Simulation summary

According to r²SCAN+U, Ni3GeV4O16 in P-1, #2 has a bulk modulus of 101 GPa. According to r²SCAN+rVV10, EuAg12Cd5Sn5SiTe12Se12 in C2, #5 has a bulk modulus of 42 GPa. At the r²SCAN level, Mo4Cr4Mn4Si23 in C2, #5 shows a bulk modulus of 213 GPa. At the r²SCAN+D4 level, ThPaSe4 in P2/m shows a bulk modulus of 24 GPa. At the r²SCAN+rVV10 level, Ca3GeSe3S in R3m shows a bulk modulus of 50 GPa. At the GGA-PBEsol level, Rh3In5SiTe in Fmm2, #42 shows a bulk modulus of 112 GPa. According to r²SCAN+rVV10, K2Ba5F12 in R-3m has a bulk modulus of 52 GPa. At the r²SCAN level, Al4SiC4 in P6_3mc, #186 shows a bulk modulus of 180 GPa. In the lab, it shows a bulk modulus of 182 GPa (powder, 295 K, energy-dispersive synchrotron X-ray diffraction to 6 GPa). According to r²SCAN, Sc2SnO in P3_121, #152 has a bulk modulus of 85 GPa. According to r²SCAN+rVV10, Ca4HfP2Se3 in R-3m, #166 has a bulk modulus of 68 GPa. At the r²SCAN level, RbScO2 in Pna2_1, #33 shows a bulk modulus of 49 GPa. According to r²SCAN, CsNb3O7 in Pnma, #62 has a bulk modulus of 53 GPa. At the r²SCAN+D4 level, NbTeSeBr2 in P-1 shows a bulk modulus of 23 GPa. At the LDA level, Ti3Si2 in P6_3mc, #186 shows a bulk modulus of 158 GPa. At the r²SCAN+rVV10 level, CsPaO3 in Pm-3m shows a bulk modulus of 146 GPa. At the r²SCAN level, AcPaC2 in R-3m, #166 shows a bulk modulus of 122 GPa.